Calculated properties

formula  space group  system  expt.  theory  remark  result
CaGe₂  P3̄m1  Na_{Ca}, sublattice concentration 1/9  -  PBE  -  length of lattice vector a 4.078 angstrom; c-axis length 4.969 angstrom; mean dopant–neighbour distance over the 6 closest atoms 3.067 angstrom; change in average atomic volume 0.331 %
B1 PbTe  -  -  electronic permittivity = 32, refractive index = 5.63 (long-wavelength electronic limit)  PBEsol  doubtful  mean high-frequency relative permittivity 29.96; orientationally averaged refractive index in the long-wavelength limit 5.474
B₂NP  P3m1  P_{B}⁰ (3-fold site), 36 atoms per supercell, pure elements as reference  -  PET-OMat-S (machine-learned potential)  -  formation enthalpy 2.66 eV
LiHS  Pcca  V_{S}⁰ (site 2 of 2), 48 atoms per supercell, pure elements as reference  -  MACE-MPA-0 (machine-learned potential)  -  formation enthalpy 2.44 eV
K₄Ta₂Sb₂O₁₁N  Pm  two solute atoms far from each other  -  PBEsol  -  M_tot per cell 2 μB; maximum site-projected spin moment 0.567 μB
ordered Al₀.₅In₀.₅BN₂  Cm  -  -  r²SCAN  -  D_calc 4.522 g/cm^3; average nearest-neighbor distance 1.613 angstrom; length of lattice vector a 12.25 angstrom; b-axis length 2.734 angstrom; c-axis length 5.007 angstrom; lattice parameter β (conventional cell) 106.0 degrees
LuScO₂Br₂  P4mm  2D sheet, 1 ML  -  PBE+D3(BJ)  doubtful  ionization energy 7.28 eV
Ti₃TaNbRu₅  Pm  -  -  r²SCAN  -  volume per atom 15.0 Å³ per atom
K2PbSiTe4  C2/m  (010) surface, 10.5 Å film  -  r²SCAN  -  DOS within ~0.2 eV of EF 0.345 states/eV per atom
gupeiite (Fe₃Si)  -  (110) facet, 3.9 Å thick layer  bulk Fe3Si (Fm-3m): band gap = 0 eV (metallic, no gap)  PBE  -  calculated band-gap energy 0.00 eV
CdAg  P-6m2  (11-20) surface, 7.5 Å film  -  PBE+D3  doubtful  DOS within ~0.2 eV of EF 0.422 states/eV per atom
MgSiO₃  C2/m  -  MgSiO3 (perovskite, Pnma): bulk modulus = 264 GPa (298 K, adiabatic, Brillouin scattering)  MACE-MPA-0 (machine-learned potential)  -  K0 170 GPa
beta-GaAlO₃ (100)  -  11.8 Å thick layer  GaAlO3 (alloy, R-3c): band gap = 6.45 eV (film, XPS energy-loss onset)  PBE+D3(BJ)  -  calculated direct band gap 3.005 eV
hexagonal Ag2O  P-3m1  -  a = 3.072, c = 4.941 Å (CdI2 type, phase obtained at high temperature and pressure)  r²SCAN  -  length of lattice vector a 3.174 angstrom; c-axis length 4.891 angstrom
ordered KAl₀.₅In₀.₅Te₂  I4̄2m  -  -  PBE+D3(BJ)  -  E_f -0.76 eV/atom
TaS2  -  sheet  -  PBEsol  -  work function 5.97 eV
InGa₅P₆  P3m1  P_{Ga}⁰ (site 4 of 5), supercell of 36 atoms  -  PBE  -  average outward breathing displacement of the defect's nearest neighbours 0.031 angstrom; maximum atomic displacement in the host lattice 0.060 angstrom
Nb₂C (112̄0)  P3̄m1  6.3 Å thick layer  -  PBE  -  average nearest-neighbor distance 2.109 angstrom; film thickness measured between the outermost atomic centers 4.564 angstrom; shortest interatomic distance d_min 2.069 angstrom
Sr₃Li  Fm3̄m  -  -  PBEsol  doubtful  Drude plasma energy ħω_p averaged over directions 2.829 eV
W3GeSi5  Fmm2  neutral W vacancy (next to 1 Ge and 9 Si), 27-atom cell, from the pure elements  -  PW91  doubtful: it includes the strain energy of another functional's geometry  formation enthalpy 2.81 eV
AuGa₈Sb  C2  V_{Ga}⁰ (3-fold site), 30 atoms per supercell, pure elements as reference  -  revPBE  doubtful: it includes the strain energy of another functional's geometry  formation enthalpy 0.23 eV
HfZrN2Cl2  C2/m  sheet, 1 layer  -  PET-OMat-S+D3(BJ) (machine-learned potential)  -  energy of cleavage 0.28 J/m^2
In2GaAs3  I-4m2  neutral Ga vacancy, 30-atom cell, from the pure elements  -  PBE+D3(BJ)  doubtful: it includes the strain energy of another functional's geometry  formation enthalpy 3.17 eV
Pt₃Se₄S₂  R3  -  -  LDA  -  E_f -0.46 eV/atom
In₅AlP₅As  P3m1  -  -  PBEsol  -  calculated widest gap in the density of states around EF 0.459 eV; calculated occupied-unoccupied gap 0.459 eV
In (001)  Cmce  10.1 Å thick layer  In (I4/mmm): work function = 4.1 eV (approximate)  PBE+D3(BJ)  -  work function 3.83 eV
ordered W₀.₅Mo₀.₅SSe  Cm  2D sheet, 1 ML  -  PBE+D3(BJ)  -  energy of cleavage 0.54 J/m^2
ordered Sn₀.₅Ge₀.₅ (112̄0)  R3̄m  slab thickness 6.6 Å, H-passivated  -  PBE  -  nucleus-to-nucleus film thickness excluding hydrogen atoms 4.597 angstrom; d_min (non-H atoms only) 2.505 angstrom
Ge2SSe  -  sheet  -  LDA  -  ionization energy 4.48 eV
AlBN₂ (010)  Pmc2₁  10.0 Å thick layer  -  PW91  -  conduction band minimum below the vacuum level 3.21 eV
Cu3Ni  Pm-3m  -  -  LAK  doubtful: it includes the strain energy of another functional's geometry  enthalpy of mixing ΔH_mix with respect to pure Fm3̄m nickel and Fm3̄m copper 54.76 meV/atom
Hg4S2SeTe  Cm  (010) surface, 8.6 Å film  -  LDA  -  conduction band minimum below the vacuum level 4.46 eV